DFT results

DFT-r2SCAN run on RaP2F12 in No. 2 finished: ε_∞ (r2SCAN) = 1.99
BEEF-vdW run on NaBaSb in P-62m finished: net magnetic moment μ = 0.00 μ_B/atom
DFT-HSE06 run on BiCuS2 in Cmc21 finished: calculated direct gap E_g^dir = 1.67 eV; vs expt.: BiCuS2 (Pnma): band gap 1.65 eV (approximate value)
r²SCAN+rVV10 run on Au2PdCl4 in No. 2 finished: ρ_calc = 6.55 g/cc, formation energy ΔE_cp relative to the most competing phases = 21 meV per atom, cohesion energy = 2.94 eV per atom
r²SCAN+U+rVV10 run on Ba4FeCrO10C2 in No. 1 finished: cell volume per atom = 14.3 Å³/atom
DFT-r2SCAN run on Rb2Ni3Te4 in Fmmm finished: ρ_calc = 5.31 g/cc, formation energy ΔE_cp relative to the most competing phases = 9 meV per atom, cohesion energy = 3.26 eV per atom
r²SCAN+rVV10 run on HfBaCl6 in No. 148 finished: ρ_calc = 3.74 g/cc, cohesion energy = 4.57 eV per atom
r²SCAN+rVV10 run on Al3Tl2K2F13 in No. 11 finished: shear modulus of elasticity = 18 GPa, Young's modulus = 46 GPa
DFT-r2SCAN run on HfZnN2 in No. 122 finished: formation energy per atom = -1.09 eV per atom
DFT-HSE06 run on Li3PO2F4 in No. 113 finished: formation energy per atom = -2.78 eV per atom
DFT-PBE run on Pa2C2Te in I4/mmm finished: ρ_calc = 9.94 g/cc, formation energy ΔE_cp relative to the most competing phases = -113 meV per atom, cohesion energy = 7.06 eV per atom
DFT-r2SCAN run on CuGe4P3 in No. 25 finished: ρ_calc = 4.63 g/cc, formation energy ΔE_cp relative to the most competing phases = 15 meV per atom, cohesion energy = 3.79 eV per atom, Fermi-level density of states = 0.04 per eV per atom
DFT-HSE06 run on ordered Bi2TeO8ICl in No. 9 finished: calculated direct gap E_g^dir = 4.34 eV
DFT-r2SCAN run on CoFe2SiN4 in Pmn21 finished: largest atom-resolved magnetic moment = 3.35 μ_B, magnetisation μ_0M = 0.00 T, E(lowest non-FM order) − E(FM) = -468 meV per magnetic atom
r²SCAN+rVV10 run on Cs4Hf3Se14 in C2/c finished: cell volume per atom = 31.7 Å³/atom; vs expt.: volume 31.74 Å³/atom (153 K, diffraction)
DFT-HSE06 run on TaPbSrTlO6 in No. 4 finished: calculated E_gap = 3.22 eV
r²SCAN+U run on Ni7O8 in No. 225 finished: largest atom-resolved magnetic moment = 1.66 μ_B, magnetisation μ_0M = 0.00 T, E(lowest non-FM order) − E(FM) = -107 meV per magnetic atom
DFT-HSE06 run on BiNaO2 in No. 43 finished: calculated E_gap = 2.46 eV
r²SCAN+U run on VHfF6 in No. 148 finished: formation energy per atom = -3.68 eV per atom
HSE06+D3 run on AgHgI in F-43m finished: net magnetic moment μ = 0.00 μ_B/atom
DFT-HSE06 run on Na3Ni2SbO6 in C2/m finished: calculated direct gap E_g^dir = 4.19 eV
r²SCAN+rVV10 run on Nb2TaLu3O12 in No. 1, non-spin-polarized finished: cell volume per atom = 11.6 Å³/atom
PBEsol+DMFT at 600 K run on vanadium monoxide (VO) in No. 63, double counting: following, kelvin: 600 finished: DMFT magnetic-ion character of the band-edge states (lesser of the two edge values, 0 if there is no gap or a broad band defines it) = 92 %
r²SCAN+U run on WAlGdO6 in No. 149 finished: cell volume per atom = 12.0 Å³/atom
r²SCAN+rVV10 run on (PH4)(PF3)2(PO2F2) in P2 finished: formation energy per atom = -1.84 eV per atom
r²SCANh run on LuBiO3 in Cmc21 finished: net magnetic moment μ = 0.00 μ_B/atom
DFT-HSE06 run on NbNa3S4 in No. 215 finished: calculated direct gap E_g^dir = 4.03 eV
r²SCAN+D4 run on CI6Cl3 in No. 8 finished: ρ_calc = 3.86 g/cc, formation energy ΔE_cp relative to the most competing phases = 108 meV per atom
DFT-PBE run on AlScGe in No. 63 finished: ρ_calc = 4.40 g/cc, formation energy ΔE_cp relative to the most competing phases = -16 meV per atom, cohesion energy = 4.35 eV per atom, Fermi-level density of states = 0.34 per eV per atom
DFT-r2SCAN run on MgAc2SiO6 in No. 186 finished: formation energy per atom = -3.38 eV per atom
DFT-r2SCAN run on dicobalt boride (Co2B) in No. 140 finished: formation energy per atom = -0.18 eV per atom
DFT-PBE run on double perovskite OsYBa2O6 finished: largest atom-resolved magnetic moment = 1.24 μ_B, magnetisation μ_0M = 0.00 T, E(lowest non-FM order) − E(FM) = -108 meV per magnetic atom; vs expt.: ordered moment 1.65 μB (for Os, at 3.5 K, by neutron diffraction, on a powder)